Calculated properties

monoclinic C1 O4 Si1 [C2], under 7.5 GPa by PBEsol => a 8.218 Å, cell length b 4.832 Å, cell length c 6.668 Å, crystal density 2.612 g cm⁻³, average distance from each atom to its closest neighbor 1.405 Å
cubic BaPbTi2O6 (barium lead titanium oxide) [Fm-3m], under 12 GPa by PBEsol => a 7.751 Å, crystal density 7.649 g cm⁻³, average distance from each atom to its closest neighbor 2.098 Å, shortest bond length from O to its first coordination sphere 1.938 Å, largest O–ligand distance in the first coordination shell 1.938 Å, volume change -5.537 %
Nb1 S1 Se1, nanosheet by PBE => a 3.414 Å, average distance from each atom to its closest neighbor 2.526 Å, thickness d from the bottommost to the topmost atom 3.232 Å, shortest bond length from Nb to its first coordination sphere 2.477 Å, largest Nb–ligand distance in the first coordination shell 2.623 Å
monoclinic CoPdSi2 (cobalt palladium silicide) [P21/m] by PBE => a 5.415 Å, cell length b 3.288 Å, cell length c 5.999 Å, crystal density 6.889 g cm⁻³, average distance from each atom to its closest neighbor 2.327 Å, β angle of the conventional unit cell 90.97 °
HfMo3N4 [P-3m1] by r2SCAN => a 2.899 Å, cell length c 11.44 Å, crystal density 10.42 g cm⁻³, average distance from each atom to its closest neighbor 2.193 Å, shortest bond length from N to its first coordination sphere 2.178 Å, largest N–ligand distance in the first coordination shell 2.250 Å
hexagonal MoRe6Co intermetallic [P-6m2] by PBEsol => a 5.448 Å, cell length c 4.401 Å, crystal density 18.67 g cm⁻³, average distance from each atom to its closest neighbor 2.678 Å, shortest bond length from Mo to its first coordination sphere 2.723 Å, largest Mo–ligand distance in the first coordination shell 2.724 Å
RhCo2 [C2/m], -3% uniaxial strain along [010] by PBEsol => a 13.21 Å, cell length b 2.491 Å, cell length c 4.419 Å, crystal density 10.68 g cm⁻³, average distance from each atom to its closest neighbor 2.466 Å, shortest bond length from Rh to its first coordination sphere 2.491 Å
monoclinic Al1 B3 N2 P2 [Cm] by r2SCAN => a 11.28 Å, cell length b 3.045 Å, cell length c 5.299 Å, crystal density 3.075 g cm⁻³, average distance from each atom to its closest neighbor 1.749 Å, β angle of the conventional unit cell 117.5 °
orthorhombic BaSrZr2O6 (barium strontium zirconium oxide) [Amm2] by LDA => a 8.241 Å, cell length b 5.830 Å, cell length c 5.852 Å, crystal density 5.946 g cm⁻³, average distance from each atom to its closest neighbor 2.184 Å, shortest bond length from Zr to its first coordination sphere 2.039 Å
G-phase Zr6Ni16Ge7 by PBE => a 11.65 Å [experimental value: a = 11.689 Å (Mg6Cu16Si7 type)]
rhombohedral Ge2 Sb1 Ta1 [R3m], under biaxial strain of +3% in the (0001) plane by r2SCAN => a 3.839 Å, cell length c 20.39 Å, crystal density 8.576 g cm⁻³, average distance from each atom to its closest neighbor 2.677 Å, shortest bond length from Ge to its first coordination sphere 2.598 Å, largest Ge–ligand distance in the first coordination shell 2.674 Å
rhombohedral TaNb6N7 (tantalum niobium nitride) [R-3], under 9 GPa by r2SCAN => a 8.246 Å, cell length c 7.474 Å, crystal density 9.468 g cm⁻³, average distance from each atom to its closest neighbor 2.128 Å, shortest bond length from Ta to its first coordination sphere 2.105 Å, largest Ta–ligand distance in the first coordination shell 2.105 Å
rhombohedral ScAlO3 (scandium aluminum oxide) [R32], R32 configuration, 75% heteroatomic pairs by PBEsol => a 5.064 Å, cell length c 13.57 Å, crystal density 3.965 g cm⁻³, average distance from each atom to its closest neighbor 1.956 Å [experimental value: ScAlO3 (perovskite, Pnma): density 4.28 g/cm³]
LaFeO3 [Pm-3m], at 3 GPa by PBEsol => a 3.788 Å, crystal density 7.417 g cm⁻³, average distance from each atom to its closest neighbor 2.051 Å, shortest bond length from Fe to its first coordination sphere 1.894 Å, largest Fe–ligand distance in the first coordination shell 1.894 Å, volume change -1.532 % [experimental value: LaFeO3 (orthorhombic perovskite, Pbnm, Pnma) at ambient pressure: density 6.705 g/cm³ (powder, XRD Rietveld refinement)]
rhombohedral ordered Hf0.5Zr0.5C [R-3m] by PBE => a 3.309 Å, cell length c 16.20 Å, crystal density 9.525 g cm⁻³, average distance from each atom to its closest neighbor 2.334 Å
marcasite FeS2, uniaxial strain ε = +1.6% along [001] by LDA => a 4.321 Å, cell length b 5.303 Å, cell length c 3.380 Å, crystal density 5.144 g cm⁻³, average distance from each atom to its closest neighbor 2.180 Å, shortest bond length from Fe to its first coordination sphere 2.180 Å [experimental value: FeS2 (marcasite, Pnnm): a = 4.447, b = 5.429, c = 3.385 Å (single crystal, 160 K, Pnnm setting, single-crystal X-ray diffraction, on the paper's own axes); unstrained FeS2 (marcasite, Pnnm): density 4.8813 g/cm³ (300 K)]